Simulation summary

Formula  Space group  System  Method  Remark  Magnetic moment [μ_B/atom]  observed
BaAu₂VSe₄ (010)  I222, no. 23  film thickness 7.8 Å  r2SCAN  -  0.12  -
GdCu  -  (110) slab, ~12 Å thick, outermost Cu replaced by Mg  PBEsol  -  3.66  -
ErCuAl  P-62m, no. 189  -  HSE06  -  1.03  saturation moment per atom 2.42 μB (Fe2P type, printed per rare-earth atom)
Co₂Ni₄Cu₃Pt  C2, no. 5  -  r2SCAN  -  0.62  -
FeGeOSe  Pca2₁, no. 29  2D sheet, 2 layers thick  r2SCAN+rVV10  not the ground state  1.00  -
CoCu₆Al (11-20)  R-3m, no. 166  film thickness 8.0 Å  HSE06  -  0.24  -
CdVO₃  Pnma, no. 62  -  PBEsol  -  0.20  net moment 0.2 μB/atom (roughly, at 2 K, by SQUID magnetometry, on a polycrystal)
Na₂SrCoO₄ (100)  I-4, no. 82  film thickness 5.7 Å  r2SCAN  -  0.38  -
LiSr₂RuO₆ (100)  I4/m, no. 87  film thickness 10.9 Å  r2SCAN  -  0.10  -
MnCoPtGa  -  (110) slab, with a thickness of about 8 Å  r2SCAN  -  1.37  -
Ca₂CoTeO₆  P2₁/c, no. 14  -  PBEsol  -  0.30  -
MgTm (110)  Pm-3m, no. 221  film thickness 5.4 Å  PBEsol  -  0.59  -
LaCrF₆  Fm-3m, no. 225  -  PBEsol  -  0.38  -
CoPd3  R-3m  (11-20) surface, 6.7 Å film  r2SCAN  -  0.77  -
TiMnIrSn (110)  F-43m, no. 216  film thickness 8.7 Å  r2SCAN+rVV10  doubtful  1.00  -
Nb₄CrN₅ (100)  I4/m, no. 87  film thickness 6.9 Å  PBEsol  -  0.34  -
YMn₂PN (100)  Cmcm, no. 63  film thickness 5.4 Å  HSE12s  -  1.81  -
HoCsSe₂  R-3m, no. 166  -  r2SCAN  -  1.00  -
Fe  Fm-3m  (001) surface, 6.8 Å film  LDA  doubtful  2.44  -
Co2PdNi5  R3m  (11-20) surface, 5.0 Å film  PBEsol  -  0.92  -
CrP₄ (001)  C2/c, no. 15  film thickness 7.9 Å  HSE06  doubtful  0.19  -
CoPt₂Pd (11-20)  R-3m, no. 166  film thickness 5.4 Å  PBEsol  -  0.77  -
RuFeSi  Cmcm  (100) surface, 7.6 Å film  PBEsol  -  0.86  -
Zr3Cr2N5  C2/m  (100) surface, 17.5 Å film  r2SCAN  -  0.59  -
MnRu₄Ir  Pm, no. 6  -  TASK  -  0.35  -
Rh₅Zn  -  (101) slab, ~10 Å thick ({331} of the parent cubic lattice), outermost Rh replaced by Co  r2SCAN  -  0.55  -
Ba₃Ti₂MnO₉  P-3m1, no. 164  -  r2SCAN  -  0.20  -
RuNbO4  I41md  (110) surface, 9.6 Å film  HISS  -  0.17  -
Fe₅Ni  C2/m, no. 12  -  PBEsol  not the ground state  0.39  -
EuCu₂Ge₂  Fmmm, no. 69  -  rMS-RPBEl  -  1.35  -
Zr₂MnCu (110)  P4/mmm, no. 123  film thickness 4.5 Å  TASK  doubtful  0.16  -
Ni₄Zn  -  (110) slab, approximately 12 Å thick, {210} in cubic notation  HISS  -  0.68  -